We ran r²SCAN+rVV10 on alpha-molybdic oxide (+0.8% biaxial strain in the (100) plane) and found that its unit-cell parameter a is 13.53 Å, its cell parameter along the b axis is 3.717 Å, its c-axis lattice parameter is 3.934 Å, its crystallographic density D_x is 4.832 g/cm³, its average nearest-neighbor distance ⟨d_NN⟩ is 1.762 Å and its shortest O nearest-neighbour distance is 1.675 Å. When MoO3 (orthorhombic layered alpha, Pnma) is measured, a = 3.958, b = 13.864, c = 3.698 Å (powder XRD, on the paper's own axes). When unstrained MoO3 (rhombic, Pnma) is measured, the density is 4.7 g/cm³.
We ran PBEsol on MnNi2In3 (P4/mmm) (at 6 GPa) and found that its unit-cell parameter a is 3.016 Å, its c-axis lattice parameter is 9.763 Å, its crystallographic density D_x is 9.665 g/cm³, its average nearest-neighbor distance ⟨d_NN⟩ is 2.665 Å, its shortest In nearest-neighbour distance is 2.645 Å and its longest In bond length in the first coordination shell is 3.138 Å.
We ran HSE06+D3 on C6Cl4O2 (P21/c) and found that its unit-cell parameter a is 8.689 Å, its cell parameter along the b axis is 5.843 Å, its c-axis lattice parameter is 8.722 Å, its crystallographic density D_x is 1.917 g/cm³, its average nearest-neighbor distance ⟨d_NN⟩ is 1.413 Å and its lattice parameter β (conventional cell) is 105.9 °. In experiments on it, a = 8.575, b = 5.69, c = 8.7 Å (single crystal, 100 K, single-crystal X-ray diffraction, on the paper's own axes).
We ran r²SCAN+D3(BJ) on triclinic C6H11NO5 (P1) (+0.5% uniaxial strain along [010]) and found that its unit-cell parameter a is 5.382 Å, its cell parameter along the b axis is 5.818 Å, its c-axis lattice parameter is 6.499 Å, its crystallographic density D_x is 1.612 g/cm³, its average nearest-neighbor distance ⟨d_NN⟩ is 1.078 Å and its shortest N nearest-neighbour distance is 1.036 Å.
When monoclinic C6H4S4 (P21/c) is calculated with HSE06+D3, the unit-cell parameter a is 13.82 Å, the cell parameter along the b axis is 4.054 Å, the c-axis lattice parameter is 17.91 Å, the crystallographic density D_x is 1.698 g/cm³, the average nearest-neighbor distance ⟨d_NN⟩ is 1.304 Å and the lattice parameter β (conventional cell) is 127.2 °.
We ran r2SCAN on trigonal silicon carbide (SiC) (P3m1) and found that its unit-cell parameter a is 2.793 Å, its c-axis lattice parameter is 9.189 Å, its crystallographic density D_x is 3.218 g/cm³ and its average nearest-neighbor distance ⟨d_NN⟩ is 1.790 Å. Experiment gives SiC (6H, P63mc) a density of 3.211 g/cm³ (293 K).
We ran HSE06 on monoclinic Sr5N2Se2 (C2/m) (+3% biaxial strain in the (001) plane) and found that its unit-cell parameter a is 14.65 Å, its cell parameter along the b axis is 5.184 Å, its c-axis lattice parameter is 8.151 Å, its crystallographic density D_x is 4.181 g/cm³, its average nearest-neighbor distance ⟨d_NN⟩ is 2.716 Å and its shortest Se nearest-neighbour distance is 3.118 Å.
When orthorhombic CdAu2GeS4 (Pmn21) (-1.6% biaxial strain in the (100) plane) is calculated with r2SCAN, the unit-cell parameter a is 7.971 Å, the cell parameter along the b axis is 7.085 Å, the c-axis lattice parameter is 6.482 Å, the crystallographic density D_x is 6.416 g/cm³, the average nearest-neighbor distance ⟨d_NN⟩ is 2.295 Å and the shortest Cd nearest-neighbour distance is 2.541 Å.
We ran r2SCAN on ilmenite nickel titanium oxide (at 12 GPa) and found that its unit-cell parameter a is 4.960 Å, its c-axis lattice parameter is 13.39 Å, its crystallographic density D_x is 5.397 g/cm³, its average nearest-neighbor distance ⟨d_NN⟩ is 1.883 Å, its shortest O nearest-neighbour distance is 1.857 Å and its longest O bond length in the first coordination shell is 2.065 Å. Measurements on NiTiO3 (R-3) at ambient pressure find a density of 5.08 g/cm³. Measurements on NiTiO3 (ilmenite, R-3) at ambient pressure find a = 5.044, c = 13.819 Å.
When orthorhombic Ti-Ru-Ni-Al compound TiRuNi3Al3 (Amm2) (-0.8% uniaxial strain along [100]) is calculated with r2SCAN, the unit-cell parameter a is 4.119 Å, the cell parameter along the b axis is 8.417 Å, the c-axis lattice parameter is 5.776 Å, the crystallographic density D_x is 6.732 g/cm³, the average nearest-neighbor distance ⟨d_NN⟩ is 2.504 Å and the shortest Ti nearest-neighbour distance is 2.517 Å.
When Zr2Mn6B (Fm-3m) (spins parallel) is calculated with PBEsol, the unit-cell parameter a is 7.713 Å, the crystallographic density D_x is 7.569 g/cm³ and the average nearest-neighbor distance ⟨d_NN⟩ is 2.184 Å.
We ran r2SCAN on rhombohedral La2OSeF2 (R-3m) (at 16 GPa) and found that its unit-cell parameter a is 4.001 Å, its c-axis lattice parameter is 42.35 Å, its crystallographic density D_x is 6.972 g/cm³, its average nearest-neighbor distance ⟨d_NN⟩ is 2.444 Å, its shortest F nearest-neighbour distance is 2.323 Å and its longest F bond length in the first coordination shell is 2.644 Å. As measured, La2OSeF2 (R-3m) at ambient pressure has a = 4.181, c = 44.782 Å (single crystal, single-crystal X-ray diffraction).
We ran PBEsol on orthorhombic Ru-Ni-Cu compound RuNi3Cu4 (Cmm2) and found that its unit-cell parameter a is 5.045 Å, its cell parameter along the b axis is 7.059 Å, its c-axis lattice parameter is 5.067 Å, its crystallographic density D_x is 9.779 g/cm³, its average nearest-neighbor distance ⟨d_NN⟩ is 2.470 Å and its shortest Ru nearest-neighbour distance is 2.453 Å.
We ran r2SCAN on Pt7Al (Fm-3m) (+3% uniaxial strain along [111]) and found that its unit-cell parameter a is 7.868 Å, its crystallographic density D_x is 19.01 g/cm³, its average nearest-neighbor distance ⟨d_NN⟩ is 2.745 Å, its shortest Pt nearest-neighbour distance is 2.745 Å, its longest Pt bond length in the first coordination shell is 2.818 Å and its mean lateral strain ε_lat is -0.968 %.
We ran r2SCAN on Ba3GeAlSn2 (Imm2) and found that its unit-cell parameter a is 4.581 Å, its cell parameter along the b axis is 5.232 Å, its c-axis lattice parameter is 20.49 Å, its crystallographic density D_x is 5.065 g/cm³, its average nearest-neighbor distance ⟨d_NN⟩ is 3.051 Å and its shortest Al nearest-neighbour distance is 2.507 Å.
When Pr2Zr2O5S2 (I4/mmm) (at 10 GPa) is calculated with PBEsol, the unit-cell parameter a is 3.867 Å, the c-axis lattice parameter is 23.41 Å, the crystallographic density D_x is 5.770 g/cm³, the average nearest-neighbor distance ⟨d_NN⟩ is 2.216 Å, the shortest S nearest-neighbour distance is 2.764 Å and the longest S bond length in the first coordination shell is 3.385 Å.
We ran HSE06+D3 on monoclinic CCl3F3Si (C2/m) and found that its unit-cell parameter a is 11.88 Å, its cell parameter along the b axis is 9.353 Å, its c-axis lattice parameter is 6.336 Å, its crystallographic density D_x is 1.921 g/cm³, its average nearest-neighbor distance ⟨d_NN⟩ is 1.669 Å and its lattice parameter β (conventional cell) is 92.22 °. In the lab, it shows a = 11.644, b = 9.383, c = 6.227 Å (single crystal, single-crystal X-ray diffraction, on the paper's own axes).
We ran rev-vdW-DF2 on CaB2F8 (P-3m1) and found that its unit-cell parameter a is 5.638 Å, its crystallographic density D_x is 2.602 g/cm³, its average nearest-neighbor distance ⟨d_NN⟩ is 1.485 Å, its shortest B nearest-neighbour distance is 1.374 Å and its longest B bond length in the first coordination shell is 1.430 Å.
We ran PBEsol on tetragonal Co-Pt-Ni compound Co2PtNi (P4/mmm) and found that its unit-cell parameter a is 3.579 Å, its c-axis lattice parameter is 3.653 Å, its crystallographic density D_x is 13.19 g/cm³, its average nearest-neighbor distance ⟨d_NN⟩ is 2.531 Å, its shortest Pt nearest-neighbour distance is 2.531 Å and its longest Pt bond length in the first coordination shell is 2.557 Å.
We ran PBEsol on tetragonal potassium nickel oxide K3NiO2 (P42/mnm) and found that its unit-cell parameter a is 6.013 Å, its c-axis lattice parameter is 6.906 Å, its crystallographic density D_x is 2.766 g/cm³, its average nearest-neighbor distance ⟨d_NN⟩ is 2.212 Å, its shortest O nearest-neighbour distance is 1.745 Å and its longest O bond length in the first coordination shell is 1.745 Å.
When monoclinic hafnium titanium palladium phosphide Hf2TiPd4P4 (Pm) (-0.75% uniaxial strain along [001]) is calculated with r2SCAN, the unit-cell parameter a is 6.382 Å, the cell parameter along the b axis is 3.753 Å, the c-axis lattice parameter is 7.368 Å, the crystallographic density D_x is 8.981 g/cm³, the average nearest-neighbor distance ⟨d_NN⟩ is 2.441 Å and the shortest Ti nearest-neighbour distance is 2.447 Å.
When trigonal Zr2Hf2SSe7 (P3m1) (+3% biaxial strain in the (0001) plane) is calculated with r²SCAN+rVV10, the unit-cell parameter a is 3.867 Å, the c-axis lattice parameter is 24.26 Å, the crystallographic density D_x is 5.944 g/cm³, the average nearest-neighbor distance ⟨d_NN⟩ is 2.683 Å, the shortest Hf nearest-neighbour distance is 2.580 Å and the longest Hf bond length in the first coordination shell is 2.705 Å.
When orthorhombic Sc2Se2Te (Immm) (-1% biaxial strain in the (001) plane) is calculated with HSE06, the unit-cell parameter a is 3.930 Å, the cell parameter along the b axis is 5.312 Å, the c-axis lattice parameter is 12.76 Å, the crystallographic density D_x is 4.679 g/cm³, the average nearest-neighbor distance ⟨d_NN⟩ is 2.717 Å and the shortest Te nearest-neighbour distance is 2.897 Å.
When tetragonal Nb-V compound Nb5V2 (I4/mmm) (-1.2% biaxial strain in the (001) plane) is calculated with r2SCAN, the unit-cell parameter a is 3.186 Å, the c-axis lattice parameter is 22.76 Å, the crystallographic density D_x is 8.140 g/cm³, the average nearest-neighbor distance ⟨d_NN⟩ is 2.753 Å, the shortest V nearest-neighbour distance is 2.646 Å and the longest V bond length in the first coordination shell is 3.287 Å.
When orthorhombic nickel cobalt germanide NiCo2Ge2 (Pmma) is calculated with PBEsol, the unit-cell parameter a is 4.907 Å, the cell parameter along the b axis is 3.767 Å, the c-axis lattice parameter is 6.568 Å, the crystallographic density D_x is 8.803 g/cm³ and the average nearest-neighbor distance ⟨d_NN⟩ is 2.359 Å.
We ran r²SCAN+D3(BJ) on orthorhombic CI3F (Pnma) (at 1.5 GPa) and found that its unit-cell parameter a is 8.388 Å, its cell parameter along the b axis is 10.25 Å, its c-axis lattice parameter is 6.648 Å, its crystallographic density D_x is 4.784 g/cm³, its average nearest-neighbor distance ⟨d_NN⟩ is 1.838 Å and its shortest C nearest-neighbour distance is 1.353 Å.
When MnN2Se2 (P-3m1) (+3% biaxial strain in the (0001) plane) is calculated with r²SCAN+rVV10, the unit-cell parameter a is 3.637 Å, the c-axis lattice parameter is 9.728 Å, the crystallographic density D_x is 3.589 g/cm³, the average nearest-neighbor distance ⟨d_NN⟩ is 1.944 Å, the shortest N nearest-neighbour distance is 1.108 Å and the longest N bond length in the first coordination shell is 1.108 Å.
When LaTaO4 (Cmc21) (+1.5% uniaxial strain along [100]) is calculated with r2SCAN, the unit-cell parameter a is 4.015 Å, the cell parameter along the b axis is 14.71 Å, the c-axis lattice parameter is 5.599 Å, the crystallographic density D_x is 7.710 g/cm³, the average nearest-neighbor distance ⟨d_NN⟩ is 2.026 Å and the shortest Ta nearest-neighbour distance is 1.906 Å. Measurements on LaTaO4 (Cmc21) find a = 3.948, b = 14.688, c = 5.679 Å (diffraction, on the paper's own axes).
We ran r2SCAN on trigonal strontium magnesium iron oxide Sr3MgFe2O9 (P-3m1) and found that its unit-cell parameter a is 5.417 Å, its c-axis lattice parameter is 6.662 Å, its crystallographic density D_x is 5.325 g/cm³, its average nearest-neighbor distance ⟨d_NN⟩ is 2.014 Å, its shortest Fe nearest-neighbour distance is 1.791 Å and its longest Fe bond length in the first coordination shell is 1.940 Å.
When tetragonal sodium gold carbide NaAuC2 (P4/mmm) (+2% biaxial strain in the (001) plane) is calculated with HSE06, the unit-cell parameter a is 3.869 Å, the c-axis lattice parameter is 5.208 Å, the crystallographic density D_x is 5.196 g/cm³, the average nearest-neighbor distance ⟨d_NN⟩ is 1.815 Å, the shortest Au nearest-neighbour distance is 1.986 Å and the longest Au bond length in the first coordination shell is 1.986 Å.
We ran r2SCAN on monoclinic tantalum niobium oxide TaNbO5 (Pm) (at 2.5 GPa) and found that its unit-cell parameter a is 3.827 Å, its cell parameter along the b axis is 3.845 Å, its c-axis lattice parameter is 6.770 Å, its crystallographic density D_x is 6.134 g/cm³, its average nearest-neighbor distance ⟨d_NN⟩ is 1.917 Å and its shortest Nb nearest-neighbour distance is 1.866 Å.
When tetragonal LaTeSe2O (P4/nmm) (+2.25% biaxial strain in the (001) plane) is calculated with r2SCAN, the unit-cell parameter a is 4.244 Å, the c-axis lattice parameter is 13.69 Å, the crystallographic density D_x is 5.931 g/cm³, the average nearest-neighbor distance ⟨d_NN⟩ is 2.590 Å, the shortest Se nearest-neighbour distance is 2.546 Å and the longest Se bond length in the first coordination shell is 3.209 Å.